Computed values

Ti3Ni4 (R-3, No. 148) (at p = 6 GPa) was studied in MACE-MPA-0 (machine-learned potential), where its cell volume per atom equals 12.7 Å^3/atom. In experiments on Ti3Ni4 (R-3) at ambient pressure, the volume is 13.03 Å³/atom (293 K, diffraction).

Within PBEsol+DMFT, Mn2AlB2 MAB phase (Cmmm, No. 65) (+2.4% (001) biaxial strain) is found to have a theoretical band gap of 0.00 eV. Experimentally, unstrained Mn2AlB2 (Cmmm) has a band gap of 0 eV (metallic, no gap).